DFT results

cubic InP (110) surface [F-43m], t_film = 8.3 Å
functional: GGA-PBEsol
ionisation energy: 5.23 eV
experiment: ionisation energy 5.85 eV ((110) face, photoemission)

InGa2P3 [P6_3mc], neutral Ga on the P site (next to 4 Ga), simulation box of 36 atoms
functional: HSE06 hybrid DFT
remark: doubtful: the moment doesn't fit the electron count, so bands are partly filled on this k-mesh
calculated maximum gap around the Fermi energy: 0.526 eV
calculated energy gap between occupied and unoccupied states: 0.000 eV
total magnetic moment per cell: 1 μ_B
largest atomic spin magnetic moment: 0.162 μ_B